* monoclinic Mo<sub>3</sub>WO<sub>12</sub> (No. 8), -2.4% biaxial strain in the (001) plane: PET-MAD-S 1.6 (machine-learned potential) mean atomic volume 13.9 Å^3/atom
* orthorhombic BaCuSb (No. 63): optB86b-vdW computed E<sub>gap</sub> 0.00 eV
* orthorhombic Ta<sub>3</sub>WCo<sub>2</sub> (No. 42), -1.5% biaxial strain in the (001) plane: MACE-MPA-0 (machine-learned potential) mean atomic volume 15.0 Å^3/atom
* wurtzite cadmium monosulfide (No. 186), +2% uniaxial strain along [11-20]: PET-OMAD-S (machine-learned potential) mean atomic volume 24.9 Å^3/atom [experiment: unstrained CdS (P63mc): volume 25.12 Å³/atom (diffraction)]